- tetragonal YTaGa (P4/nmm): r2SCAN cell volume per atom 21.8 Å^3/atom
- LaTlS2 (R-3m), on the lattice of LaTlSe2: mBJ directionally averaged hole effective mass (harmonic mean) 0.615 m0
- Sn2Cr3S8 (C2/m), on the lattice of Sn2Cr3Se8: r2SCAN total magnetic moment per atom 0.62 Bohr magnetons per atom
- orthorhombic TiV2Cr (Immm): PBEsol bulk modulus B_0 185 GPa
- L10 NiPt, [001], [100] shear strain component = +1.5%: LDA (VWN) density of electronic states g(E) within roughly 0.2 eV on either side of the Fermi level 1.744 states/eV per atom, avg. Fermi velocity v_F 2.886 10⁵ m/s, spin polarization near E_F -33.50 %, largest single-site spin moment (m_max) 0.614 μB; vs measured: unstrained Ni0.5Pt0.5 (alloy, Fm-3m): ordered moment = 0.28 μB (for Ni, magnetic diffuse neutron scattering)
- rhombohedral LaF2I (R-3m), +3% (0001) biaxial strain: HSE06+D3 computed E_gap 5.00 eV
- tetragonal MoIr5Si4 (P4/mmm): PBEsol ΔE_f -0.42 eV per atom
- tetragonal La12Zn3Al (P4/mmm): PBEsol computed E_gap 0.00 eV
- KAg2AsO4 (I222): r2SCAN transverse elastic wave velocity in the polycrystal 1.996 km s⁻¹, θ_D from the mean sound velocity 268.6 K
- hexagonal YZnIn (P6_3/mmc): r2SCAN cell volume per atom 22.6 Å^3/atom
- Pt5SSe8Te (P3m1), +2% biaxial strain in the (0001) plane, other dimensions held: rev-vdW-DF2 elastic strain energy 11.36 meV per atom, avg. in-plane stress (+ = tension) 4.233 GPa
- rhombohedral Ge3Te4 (R-3m), pressure: 2 GPa: rev-vdW-DF2 computed E_gap 0.00 eV
- rhombohedral neptunyl fluoride (R-3m), ε = +3% along [11-20], all other strain components zero: rVV10+SOC total magnetic moment per atom 0.15 Bohr magnetons per atom
- monoclinic C7H5BrTe2 (P2_1): rVV10 ΔE_f 0.18 eV per atom
- tetragonal calcium digermanide (P4_2/mnm): PBEsol density of electronic states g(E) within roughly 0.2 eV on either side of the Fermi level 0.390 states/eV per atom
- rhombohedral AuNbN2 (R-3m): PET-OMAD-S (machine-learned potential) lowest zone-center optical phonon frequency (negative if imaginary) 12.67 1/cm